Computed values

crystal, symmetry, functional, result, lab value
Rb2CuMoCl6, P-6m2, r²SCAN+rVV10, formation energy from the elements -1.6 eV atom⁻¹, -
BaSrI4, P-6, r²SCAN+rVV10, formation energy from the elements -2.0 eV atom⁻¹, -
TaFe3, Fm-3m, r²SCAN, volume per atom 13 Å³/atom, -
TaNbS, P4mm, r²SCAN+rVV10, formation energy from the elements -0.7 eV atom⁻¹, -
CeIr5, F-43m, PBE, volume per atom 17 Å³/atom, CeIr5 (P6/mmm): volume 17.43 Å³/atom (diffraction)
PbHfF6, Cmme, HSE06, calculated electronic band gap 6.6 eV, -
CsFeSiO4, F-43m, PBE, calculated Eg^dir 1.85 eV, -
CaFeO(AsO4), C2/c, a test of r²SCAN's magnetic order (no splitting calculated), average altermagnetic spin splitting (HSE06) 0.000 eV, -